Q: What does HISS give for Rb3SbF6 (R3)?
A: The calculated max. energy gap near E$_F$ is 6.481 eV and the calculated HOMO-LUMO gap is 6.481 eV.

Task: estimate the BEEF-vdW result for wurtzite InP (P63mc).
Answer: calculated max. energy gap near E$_F$ 0.717 eV and calculated HOMO-LUMO gap 0.717 eV
Measurements on InP (P63mc) find a band gap of 1.42 eV (nanostructure, 300 K, photoluminescence).

Q: What does DFT (r2SCAN) give for AgFeS2O8 (C2/m) (remark: not the ground state)?
A: The calculated max. energy gap near E$_F$ is 0.777 eV and the calculated HOMO-LUMO gap is 0.777 eV.

Q: What does hybrid DFT (HSE06) give for Hg-site Sb (Sb$_{Hg}$) in orthorhombic Hg$_2$Zn$_5$Se$_7$ (Imm2) (substitution level 1/4)?
A: The calculated max. energy gap near E$_F$ is 1.078 eV and the calculated HOMO-LUMO gap is 0.000 eV.

Q: What does DD-RSH-CAM give for Na substituting for In in orthorhombic LaInO3 (Pnma) (1 in 8)?
A: The calculated max. energy gap near E$_F$ is 3.903 eV, the calculated HOMO-LUMO gap is 1.254 eV, the total magnetic moment per cell is 2 Bohr magnetons and the largest on-site spin moment is 0.344 Bohr magnetons.

Q: What does DFT (LDA) give for Sc substituting for Ti in TiGaF5 (C2/c) (1 in 4)?
A: The calculated max. energy gap near E$_F$ is 1.651 eV and the calculated HOMO-LUMO gap is 0.590 eV.

Task: estimate the hybrid DFT (HSE06) result for orthorhombic SrV$_3$O$_7$ (Pmmn).
Answer: calculated max. energy gap near E$_F$ 3.643 eV, calculated HOMO-LUMO gap 3.643 eV and largest on-site spin moment 0.773 Bohr magnetons

Task: estimate the B3PW91 result for Ag-site Co (Co$_{Ag}$) in monoclinic LaAgSeTe (P2$_1$/c) (x_Co = 12.5%).
Answer: calculated max. energy gap near E$_F$ 1.500 eV, calculated HOMO-LUMO gap 1.500 eV, total magnetic moment per cell 2 Bohr magnetons and largest on-site spin moment 1.902 Bohr magnetons

Q: What does hybrid DFT (HSE06) give for a neutral Cd vacancy (V$_{Cd}$) (site 1 of 2) in rhombohedral Cd$_2$Zn$_5$S$_7$ (R3m) (supercell of 42 atoms) (remark: doubtful: the moment doesn't fit the electron count, so bands are partly filled on this k-mesh)?
A: The calculated max. energy gap near E$_F$ is 2.013 eV, the calculated HOMO-LUMO gap is 0.000 eV, the total magnetic moment per cell is 1 Bohr magnetons and the largest on-site spin moment is 0.168 Bohr magnetons.

Task: estimate the hybrid DFT (HSE06) result for orthorhombic La$_2$OS$_2$ (Ibam).
Answer: calculated max. energy gap near E$_F$ 1.926 eV and calculated HOMO-LUMO gap 1.926 eV

Task: estimate the r2SCAN-L result for Cu-site Rh (Rh$_{Cu}$) in delafossite copper gallium oxide (R$\bar{3}$m) (x_Rh = 25%).
Answer: calculated max. energy gap near E$_F$ 0.787 eV and calculated HOMO-LUMO gap 0.000 eV
Measurements on undoped CuGaO2 (R-3m) find a band gap of 2.55 eV (powder, optical absorption).

Q: What does DFT (LDA) give for a neutral interstitial O atom (O$_{i}$) in rhombohedral Cd$_3$Zn$_4$S$_4$Se$_3$ (R3m) (supercell of 42 atoms)?
A: The calculated max. energy gap near E$_F$ is 0.694 eV and the calculated HOMO-LUMO gap is 0.694 eV.